[HISS] Ba2AlTe4 (P2_1/m): density of states within about 0.4 eV of the Fermi level = 0.057 states/eV per atom
[r2SCAN] TiWPtCu (Pmmm): volume = 14 Å³ per atom
[HSE06] Ba4CuAu3 (P-6m2): calculated band gap = 0.0 eV
[vdW-DF-cx] Au2CuSn (R3m), -0.5% biaxial strain in the (10-10) plane: volume = 19 Å³ per atom
[PBEsol] BaPt3Cu2 (P6/mmm): elastic constant C33 = 247.7 GPa, elastic constant C44 = 62.84 GPa, Poisson's ratio (Hill average) = 0.305, longitudinal speed of sound in a polycrystal = 4.195 km/s, transverse speed of sound in a polycrystal = 2.220 km/s, elastic Debye temperature = 284.1 K
[AM05] aluminum nitride (Fm-3m): volume = 8 Å³ per atom; vs measured: AlN (P63mc): volume = 10.43 Å³/atom (diffraction)
[PBEsol] chalcopyrite AgTlSe2 (I-42d), -0.75% biaxial strain in the (100) plane (remark: without LO-TO splitting): highest zone-center phonon = 178 cm⁻¹
[HSE03+SOC] TaB3 (C2/m), on the lattice of VB3: calculated band gap = 0.0 eV
[PET-OMAD-S (machine-learned potential)] MgCd2Hg2Se5 (Imm2) (remark: without LO-TO splitting): highest zone-center phonon = 286 cm⁻¹
[HSE06+D3(BJ)] VClBr3 (Pmn2_1), at 1 GPa: calculated band gap = 1.9 eV
[SevenNet-l3i5 (machine-learned potential)] Gd3RbTl2S6 (C2/m): lowest optical phonon at the zone centre (negative if imaginary) = 22.97 cm⁻¹
[PET-OMat-S (machine-learned potential)] WV2C2Si (P6_3/mmc): volume = 11 Å³ per atom
[LDA] In3AlP3Sb (Pmm2), +1% biaxial strain in the (100) plane: calculated smallest direct gap = 0.163 eV
[MACE-MPA-0 (machine-learned potential)] RbNa2CuO2 (Pnnm): lowest optical phonon at the zone centre (negative if imaginary) = 36.25 cm⁻¹
[N12] Tl4H4Te3Se (P1) (remark: doubtful: it includes the strain energy of another functional's geometry): formation energy = 0.0 eV per atom
[PBEsol] HfTaO4 (I4_1md): volume = 12 Å³ per atom
[HSE06] Rb2LiTlI4 (P2/m): density = 4.223 g/cm³, mean distance to the nearest neighbour = 3.326 Å, lattice constant a = 8.597 Å, lattice constant b = 5.013 Å, lattice constant c = 8.589 Å, β of the conventional cell = 109.0 °
[PBEsol] NiCuAl2 (Fm-3m): elastic constant C44 = 117.4 GPa, Drude plasma energy (mean over directions) = 7.183 eV, resistivity times mean free path, ρλ (mean over directions) = 9.743 10⁻¹⁶ Ω m², Poisson's ratio (Hill average) = 0.312, longitudinal speed of sound in a polycrystal = 6.381 km/s, transverse speed of sound in a polycrystal = 3.336 km/s
[r2SCAN] InAl5P3Sb3 (P3m1): volume = 26 Å³ per atom
[PBEsol] ScVO3 (R3c): density of states within about 0.4 eV of the Fermi level = 0.474 states/eV per atom, spin polarisation near the Fermi level = 94.54 %, shear modulus (Hill average) = 75.84 GPa, Young's modulus (Hill average) = 202.9 GPa, highest zone-centre vibration of the computed cell = 569.4 cm⁻¹, largest spin moment on one atom = 1.517 μB
[PBEsol] ordered BaZr0.5Hf0.5O3 (P4/mmm): volume = 14 Å³ per atom
[PET-MAD-S 1.6 (machine-learned potential)] Sr2SnGaSi (Pm): formation energy = -0.6 eV per atom
[PBEsol] xenotime YPO4 (I41/amd): bulk modulus = 147 GPa; vs measured: bulk modulus = 132 GPa (zircon, ultrasound)
[PBEsol] HfTa2W3 (Amm2): phonon-limited resistivity at 300 K = 13 μΩ cm